First-principles data

Compound	Space group	System	expt.	Functional	Remark	Result
Cd7ZnS5Se3	P3m1, no. 156	As incorporated on the Se sublattice (site 1 of 3), 1 out of 9	-	DFT-LDA	-	calculated ε(lowest unoccupied) − ε(highest occupied) 0.000 eV
ZrTiAs	-	(100)-oriented slab, film thickness ~8 Å	-	DFT (PBEsol)	-	lattice parameter a 3.742 Å; length of lattice vector b 14.74 Å; avg. NN distance rNN 2.682 Å; vertical height h between the lowest and highest atoms 5.852 Å
Y8CoIn3	P6_3mc, no. 186	neutral Y monovacancy (site 4 of 4), 24-atom cell, chemical potentials of the pure elements	-	r²SCAN+rVV10	doubtful: it includes the strain energy of another functional's geometry	defect formation enthalpy ΔHf 2.5 eV
AgCuNiSn	R-3m	neutral Sn vacancy (next to 2 Cu and 6 Ni), 32-atom cell	-	DFT (r2SCAN)	-	N(E) within ~0.4 eV of EF 0.417 states/eV per atom
Ba4PtPdBr2	P2/m, no. 10	neutral Pd on the Br site (site 2 of 2), 32-atom cell, chemical potentials of the pure elements	-	vdW-DF-cx	doubtful: it includes the strain energy of another functional's geometry	defect formation enthalpy ΔHf 3.6 eV
BeHg3Te2S2	Amm2, no. 38	-	-	DFT (r2SCAN)	-	crystallographic density Dx 7.090 g/cc; avg. NN distance rNN 2.487 Å; lattice parameter a 4.191 Å; length of lattice vector b 8.620 Å; unit-cell parameter c 12.06 Å; mean Te–neighbor distance (4 nearest neighbors) 2.713 Å
FrAg2CuSe2	C2/m	neutral Fr vacancy, 24-atom cell	-	DFT (r2SCAN)	-	average nearest-neighbor outward relaxation at the defect site -0.018 Å; maximum host-atom displacement Δr_max 0.065 Å
Sc3PtNi2	P4/mmm	-	-	DFT (r2SCAN)	-	lattice parameter a 3.204 Å; unit-cell parameter c 9.539 Å
MgCdZn4O6	C2/m	(100) surface, 19.5 Å film	-	DFT (r2SCAN)	-	avg. NN distance rNN 2.117 Å; extent of the slab's atomic coordinates along the surface normal 17.60 Å; shortest interatomic distance 2.045 Å
Pt3Ag2	P1, no. 1	Mg incorporated on the Ag sublattice (site 3 of 4), 1 out of 12	-	HSE12	-	N(E) within ~0.4 eV of EF 0.450 states/eV per atom
Na10AsPO8Te2	P-4m2, no. 115	-	-	DFT (PBEsol)	-	bulk modulus B0 33 GPa
Fe4Al3Si	P4/mmm, no. 123	(110) slab, 6.0 Å thin film	-	PET-OMat-S (machine-learned potential)	-	surface energy σ 2.0 J/m2
MnRuFeGa	R3m	Zn substituting for Ga, 1 in 8	-	DFT (PBEsol)	-	ΔE_sub 1.0 eV
Sc4AlInSe2	P2/m	-	-	OFR2	doubtful: it includes the strain energy of another functional's geometry	alloy formation enthalpy from the R-3m parent compounds Sc2InSe and Sc2AlSe 6.831 meV atom⁻¹
Ca2Ni2OF11	P1	middle pair	-	DFT-LDA	-	calculated ε(lowest unoccupied) − ε(highest occupied) 0.180 eV
tausonite (strontium titanate)	-	Se incorporated on the Ti sublattice, 1 out of 8	-	DFT (r2SCAN)	doubtful: the cell's symmetry or starting geometry may have kept it from a lower structure	doped-site bond distance d_avg, averaged over the 6 nearest neighbours 1.994 Å
ScRh2Si2	I4/mmm, no. 139	(100) slab, 3.9 Å thin film	-	hybrid DFT (HSE06)	doubtful	WF 4.7 eV
V5Cr3	P4/mmm, no. 123	(110) slab, 10.2 Å thin film	-	DFT (r2SCAN)	-	avg. NN distance rNN 2.435 Å; extent of the slab's atomic coordinates along the surface normal 8.106 Å; shortest interatomic distance 2.396 Å
Sn2GeSi4C3	Cm, no. 8	-	-	DFT (PBEsol)	doubtful: the cell and its end members may not have kept one structure	alloy formation enthalpy from the Cm parent compounds Sn3Si4C3 and Ge3Si4C3 -13.79 meV atom⁻¹
IrAl3	P6_3/mmc, no. 194	(0001) slab, 11.6 Å thin film	-	DFT (r2SCAN)	-	WF 3.7 eV
Y3NiIn3Sn2	P-62m	-	-	PBEsol+DMFT	-	maximum PM-phase persistent d-shell moment 0.119 Bohr magnetons; instantaneous d-shell moment (maximum over sites) 0.985 Bohr magnetons; mass enhancement factor 1.120
AlB2-type BaGa2	P6/mmm, no. 191	(11-20) slab, 4.4 Å thin film	-	hybrid DFT (HSE06)	doubtful: it includes the strain energy of another functional's geometry	surface energy σ 0.7 J/m2
Ta5Nb3N8	Amm2, no. 38	-	-	DFT (r2SCAN)	-	crystallographic density Dx 12.66 g/cc; avg. NN distance rNN 2.202 Å; lattice parameter a 5.611 Å; length of lattice vector b 5.913 Å; unit-cell parameter c 10.24 Å; mean Nb–neighbor distance (6 nearest neighbors) 2.214 Å
rock salt tantalum carbide	-	Ru incorporated on the Ta sublattice, 1 out of 16	-	DFT (PBEsol)	doubtful	ΔE_sub 3.6 eV
copper aluminum ditelluride	Pm, no. 6	nanosheet, layer number N = 1	-	r²SCAN+D3(BJ)+SOC	-	energy of cleavage 0.3 J/m2
In6Ga2PNAs6	P1	-	-	PET-MAD-S 1.6 (machine-learned potential)	-	formation energy from the elements -0.3 eV per atom
AgCuHgGeS4	I-4, no. 82	Zn incorporated on the Cu sublattice, 1 out of 4	-	hybrid DFT (HSE06)	-	calculated maximum bandgap in the neighbourhood of the Fermi energy 0.938 eV; calculated ε(lowest unoccupied) − ε(highest occupied) 0.000 eV
AgAl3As2Te2	P-4m2, no. 115	Cu incorporated on the Ag sublattice, 1 out of 4	-	DFT (PBEsol)	-	ΔE_sub 0.0 eV
ScPtGa	Pnma, no. 62	(010) slab, 6.5 Å thin film	-	hybrid DFT (HSE06)	doubtful: it includes the strain energy of another functional's geometry	surface energy σ 1.7 J/m2
plutonium monosilicide	Pnma, no. 62	(001) slab, 5.6 Å thin film	-	PET-OMat-S (machine-learned potential)	-	surface energy σ 1.2 J/m2
YZr5N6	C2/m	neutral H interstitial, 36-atom cell, from the pure elements	-	MACE-MPA-0 (machine-learned potential)	-	defect formation enthalpy ΔHf 0.7 eV
3R-silver indium oxide	-	-	optical gap = 1.9 eV (optical onset)	r²SCAN-L	-	calculated maximum bandgap in the neighbourhood of the Fermi energy 0.590 eV; calculated ε(lowest unoccupied) − ε(highest occupied) 0.590 eV